First-principles data

compound; space group; case; method; atomic volume [Å^3/atom]; experiment
InAl3Sb2As2; No. 8; -; DFT-PBEsol; 27; -
delta′-dititanium nitride; -; biaxial ε_∥ = -1%, (100) plane; GFN1-xTB (tight binding); 12; unstrained Ti2N (I41/amd): volume = 12.58 Å³/atom (diffraction)